Simulation summary

| formula | space group | case | theory | volume [Å³ per atom] | experiment |
|---|---|---|---|---|---|
| Tl2Hg3S4 | No. 5 | - | r2SCAN+rVV10 | 28.7 | Tl2Hg3S4 (C2/c): volume 25.07 Å³/atom (293 K, diffraction) |
| BiCuO2 | P4/nmm | - | HSE06 | 12.9 | - |
| ZrTa6B4C5 | P-6m2 | - | r2SCAN | 10.6 | - |
| Co(OH)F | No. 31 | - | r2SCAN+rVV10 | 8.8 | - |
| La5OsS3Cl | No. 160 | - | r2SCAN | 26.6 | - |
| NaNiH3 | No. 221 | - | r2SCAN+rVV10 | 7.5 | - |
| cinnabar-type HgTe | - | - | rVV10 | 32.8 | HgTe (F-43m): volume 34.01 Å³/atom (diffraction) |
| HfZr2Si6 | Cmcm | - | r2SCAN | 16.6 | - |
| Nb2Ni6B7 | No. 147 | - | PBE | 9.3 | - |
| LaCuZnP2 | No. 156 | - | PBE | 19.5 | - |
| La2FeAs4 | No. 4 | - | r2SCAN | 23.9 | - |
| GdNi2B2 | No. 15 | - | r2SCAN | 12.2 | - |
| Pt3Br2Cl4 | No. 71 | - | rev-vdW-DF2 | 24.6 | - |
| TlNi2Se2 | No. 139 | no spin | r2SCAN | 20.1 | TlNi2Se2 (I4/mmm): volume 20.28 Å³/atom (diffraction) |
| NiAs-type IrSn | - | - | r2SCAN | 19.4 | volume 19.05 Å³/atom (diffraction) |
| SnRu2TeS2 | No. 7 | - | PBE | 19.0 | - |
| Sm5CuBi3 | No. 193 | - | PBEsol | 27.0 | - |
| CsAuSb | P63/mmc | - | r2SCAN | 37.1 | - |
| K2CuTaSe4 | No. 111 | - | HSE06 | 47.0 | K2CuTaSe4 (Fddd): volume 28.92 Å³/atom (293 K, diffraction) |
| La2UN2 | No. 164 | - | HSE06 | 21.5 | - |
| BaSr3CuO5 | No. 63 | - | r2SCAN | 17.0 | - |
| CsCrCl3 | No. 15 | - | r2SCAN+rVV10 | 27.1 | CsCrCl3 (P63mc): volume 28.38 Å³/atom (diffraction) |
| LaMn2GeN | Cmcm | - | r2SCAN | 16.7 | - |
| NiBr4 | P-3m1 | - | r2SCAN+rVV10 | 26.6 | - |